Ca2Sn (space group Pnma), temperature: 600 by r²SCAN => c-axis κ_lat at 600 K from first-principles Boltzmann transport (r²SCAN) 0.77 W/m·K
ordered Ta₀.₅Nb₀.₅C (space group No. 123) by r²SCAN => shear elastic modulus 224 GPa, E 547 GPa
Ni₄V₂O₉ (space group No. 165) by r²SCAN+U => bulk modulus K 197 GPa
(011̄3)-oriented Sc₂PdB₃C₃Bi surface (space group No. 143) by r²SCAN => E_surf 1.51 J/m^2
(130)-oriented ordered SnTe₀.₂S₀.₈ surface (space group No. 36) by r²SCAN => E_surf 0.18 J/m^2
Na₄NpO₅ (space group No. 87) by r²SCAN+U => computed energy band gap 2.94 eV
LuSe₂ (space group No. 71) by r²SCAN, for the best-conducting or the mean polarisation => lowest plasmon energy ħω_p (highest-conductivity or averaged polarization) 2.84 eV
(112̄0)-oriented rhombohedral perovskite potassium niobate surface by r²SCAN => E_surf 1.02 J/m^2
Cu₂ZnGe₅P₈ (space group No. 81) by r²SCAN+rVV10 => cell volume per atom 19.1 Å³ per atom
cubic cesium cadmium bromide by HSE => computed energy band gap 1.94 eV; vs expt.: CsCdBr3 (P63/mmc): optical gap 4.1 eV (experimental value quoted from earlier work)
chalcopyrite lithium indium telluride by r²SCAN+rVV10 (remark: without LO-TO splitting) => top zone-centre optical mode 332 cm⁻¹
SrSi₂O₅ (space group No. 62) by HSE => computed smallest direct gap 6.74 eV